crystal	symmetry	case	experiment	functional	remark	result
BiFr2P2	Fmmm	-	-	DFT (r2SCAN)	-	CBM effective mass 0.85 m₀
Ag2O7P2	C2/m	+1.12% shear deformation between [001] and [010]	-	hybrid DFT (HSE06)	-	calculated band gap 0.53 eV
Al2GaSb3	C2221	-	-	DFT (r2SCAN)	-	bulk modulus B0 55 GPa
Be2Mg2STe3	P-4m2	-	-	DFT (r2SCAN)	-	ΔHf -0.77 eV/atom
TaZn4Zr	F-43m	-	-	MACE-MPA-0 (machine-learned potential)	without LO-TO splitting	highest optical phonon frequency at Γ 250 cm^-1
P4O2S2TeSe	Cm	-	-	SCAN	-	calculated band gap 0.94 eV
CrFe4Ni	F-43m	-	-	DFT (PBEsol)	doubtful	calculated band gap 0.00 eV
NbNiP2	P63/mmc	with the lattice vectors of NiMoP2	-	r2SCAN+rVV10	-	mean density of states in a window of roughly ±0.2 eV centred on EF 0.370 states/eV per atom
CoPdAs	F-43m	-	-	DFT (PBEsol)	without LO-TO splitting	highest optical phonon frequency at Γ 244 cm^-1
NiW	P4/mmm	with the lattice vectors of WIr	-	DFT (r2SCAN)	-	average nearest-neighbor distance 2.766 Å; average distance from the Ni site to its 12 nearest neighbors 2.766 Å
AgCa	Cmcm	-	volume = 27.22 Å³/atom (diffraction)	PET-OMAD-S (machine-learned potential)	-	volume per atom 25.7 Å³ per atom
ordered Cs0.75Rb0.25PbBr3	Pm	-	-	r2SCAN-L	-	CBM effective mass 0.72 m₀
AsGeRu2Y	I4mm	-	-	hybrid DFT (HSE06)	-	calculated band gap 0.00 eV
FeMnNi5Pt	P4/mmm	-	-	DFT (r2SCAN)	-	total magnetic moment per atom 1.33 Bohr magnetons per atom
D03 Fe3Ga	-	+4.5% shear deformation between [001] and [110]	-	SevenNet-l3i5 (machine-learned potential)	-	lowest zone-centre optic mode frequency (negative when imaginary) 149.0 cm^-1
HfPtRuSb2Ti	Cc	-	-	hybrid DFT (HSE06)	-	ΔHf -1.00 eV/atom
AlN	P42/mnm	under uniaxial strain of +3% in the [110] direction	unstrained AlN (P63mc): volume = 10.43 Å³/atom (diffraction)	SCAN	-	volume per atom 11.0 Å³ per atom
Pd3Zn	I4/mmm	-	-	DFT (r2SCAN)	without LO-TO splitting	highest optical phonon frequency at Γ 217 cm^-1
AgAl3As2Te2	P-4m2	-	-	PET-MAD-S 1.6 (machine-learned potential)	without LO-TO splitting	highest optical phonon frequency at Γ 370 cm^-1
Ga2SeTe2	Cc	-1.5% biaxial strain in the (010) plane, other dimensions held	-	DFT (r2SCAN)	-	ε(0) 11.5
BeCdHgTe3	Cm	-	-	DFT (PBEsol)	-	ΔHf -0.26 eV/atom
Ga3Al2As4Sb	R3m	-	-	DFT (PBEsol)	-	volume per atom 24.0 Å³ per atom
ordered Ga0.5Al0.25In0.25As0.75Sb0.25	Cm	(100)-plane biaxial strain: +2%	-	vdW-DF2	-	volume per atom 29.8 Å³ per atom
C5Ta2W3	P-6m2	with the lattice vectors of W3Mo2C5	-	r2SCAN+SOC	-	mean density of states in a window of roughly ±0.2 eV centred on EF 0.377 states/eV per atom